Simulation summary

La3RuSn [Fmmm, orthorhombic] by r²SCAN -> energy of formation -0.52 eV/atom
Cr3Pd [Pm-3n, cubic] by MS-PBEl -> volume 12.2 Å³/atom
InN [P42/mnm] by r²SCAN -> volume 16.4 Å³/atom; vs experiment: InN (P63mc): volume = 15.39 Å³/atom (diffraction)
SrTiNiAs2 [I-4m2, tetragonal] by PBEsol+DMFT -> largest lasting moment of a d shell in the paramagnet 0.074 μB, largest instantaneous moment of a d shell 1.615 μB, mass enhancement of the quasiparticles 1.321
ordered Ba0.5Ca0.5TiO3 [Pmm2, orthorhombic], under biaxial strain of -1.2% in the (100) plane by GGA-PBEsol -> energy relative to the unstrained cell 2.716 meV/atom, mean in-plane stress, positive in tension -3.178 GPa
Hf2ZrSiO8 [P-42m, tetragonal] by r²SCAN -> median energy of the optical transitions 9.738 eV
BaCuTe2 [P4/nmm, tetragonal] by PET-MAD-S 1.6 (machine-learned potential) -> bulk modulus 39 GPa
In3AsS3 [Cm, monoclinic] by HSE06 -> volume 28.4 Å³/atom